* monoclinic CoNiAl2 (P21): PET-OMat-S (machine-learned potential) Voigt–Reuss–Hill shear modulus 71.06 GPa, polycrystalline Young's modulus (Hill) 184.7 GPa, Hill-averaged Poisson ratio 0.300, longitudinal sound velocity vl (polycrystalline) 6.520 km s⁻¹, transverse sound velocity vt of the polycrystalline aggregate 3.487 km s⁻¹, θD^el 503.8 K
* monoclinic Rb2Li2SeS (P21/m), neutral Se interstitial, 24-atom host supercell, chemical potentials taken from the elemental phases: MS2 (remark: doubtful: it includes the strain energy of another functional's geometry) defect formation enthalpy ΔHf 0.9 eV
* hexagonal iron monoantimonide (P63/mmc): PBE average DOS within approximately ±0.2 eV of the Fermi level 0.933 states/eV per atom, mean carrier speed at the Fermi energy 3.088 10⁵ m/s, spin polarization near the Fermi level -45.57 %, maximum local spin moment 1.334 μB
* delafossite copper indium oxide (R-3m): MACE-MPA-0 (machine-learned potential) average volume per atom 14 Å^3/atom; vs experimental value: volume = 13.60 Å³/atom (diffraction)
* ZrTiO4 (P21212), (010) surface, 12.8 Å film: PBE theoretical electronic band gap 2.7 eV; vs experimental value: bulk ZrTiO4 (alloy, Pbcn): band gap = 3.65 eV (diffuse reflectance at room temperature)
* monoclinic GeSiO4 (001) surface (C2), 6.3 Å thick film: PBE CBM depth below vacuum 5.2 eV
* Zr4O4TeS3 (R3): MACE-MPA-0 (machine-learned potential) E_f -2.4 eV per atom
* orthorhombic barium monosilicide (100) surface (Cmcm), 10.1 Å thick film: PBE+D3 theoretical electronic band gap 0.0 eV
* hexagonal Zr2Fe3Ga (P63/mmc), Zn on the Ga site, 1/6 substitution: PBEsol average DOS within approximately ±0.4 eV of the Fermi level 0.724 states/eV per atom, spin polarization near the Fermi level 1.57 %, net magnetic moment of the simulation cell (spin only) 20.18 μB, maximum local spin moment 1.483 μB
* monoclinic BiSb3Se2S4 (Pm): PBE (remark: doubtful: it includes the strain energy of another functional's geometry) E_f -0.3 eV per atom
* monoclinic InGaAl2P2N2 (Pm): MACE-MPA-0 (machine-learned potential) longitudinal sound velocity vl (polycrystalline) 6.063 km s⁻¹, transverse sound velocity vt of the polycrystalline aggregate 3.049 km s⁻¹, θD^el 402.1 K
* bcc tantalum metal (110) surface, 11.6 Å thick film: PBEsol surface energy γ 2.6 J m-2; vs experimental value: Ta (Im-3m): mean surface energy = 2.5 J/m² (solid at melting point)
* Rb3BrI2 (P4/mmm), (110) surface, 6.0 Å film: HSE06@PBE theoretical electronic band gap 4.3 eV
* γ′-tetrairon nitride: PBE average volume per atom 11 Å^3/atom; vs experimental value: Fe4N (P-43m): volume = 10.89 Å³/atom (diffraction)
* orthorhombic Ni2Cu3 (Immm): MACE-MPA-0 (machine-learned potential) Voigt–Reuss–Hill shear modulus 59.54 GPa, polycrystalline Young's modulus (Hill) 157.6 GPa
* omega-titanium (10-10) surface, 10.6 Å thick film: WC (remark: doubtful: it includes the strain energy of another functional's geometry) surface energy γ 2.6 J m-2; vs experimental value: Ti (P63/mmc): mean surface energy = 1.7 J/m²
* rhombohedral TaNbFe4Al2 (11-20) surface (R-3m), 4.2 Å thick film: PBE (remark: doubtful) WF 4.5 eV
* monoclinic IrPtGeSi (P21/m): PBEsol a-axis lattice constant 5.452 Å, b lattice parameter 3.614 Å, lattice parameter c 6.165 Å, mass density 13.34 g cm⁻³, average nearest-neighbour interatomic distance 2.425 Å, ∠(a, c) of the conventional cell 90.60 deg
* Fe2CoNi (Imm2), (100) surface, 7.4 Å film: MEAM (force field) surface energy γ 2.2 J m-2
* monoclinic In4AlP2As3 (100) surface (C2), 4.7 Å thick film: PBEsol average nearest-neighbour interatomic distance 2.518 Å, height difference between the highest and lowest nuclei in the film 3.829 Å, min. internuclear distance 2.366 Å
* tetragonal WGeSi (I4mm), neutral Ge vacancy defect, 27-atom host supercell, chemical potentials taken from the elemental phases: r²SCAN (remark: doubtful: it includes the strain energy of another functional's geometry) defect formation enthalpy ΔHf 2.0 eV
* AlH3 (Pnnm), (010) surface, 3.7 Å film: revPBE+D3(BJ) CBM depth below vacuum 2.5 eV
* Cd4Se3Te (P4/mmm): r²SCAN a-axis lattice constant 4.103 Å, lattice parameter c 11.60 Å
* hexagonal Mg3Au (0001) surface (P63/mmc), 8.5 Å thick film: PBE (remark: doubtful) average DOS within approximately ±0.2 eV of the Fermi level 0.394 states/eV per atom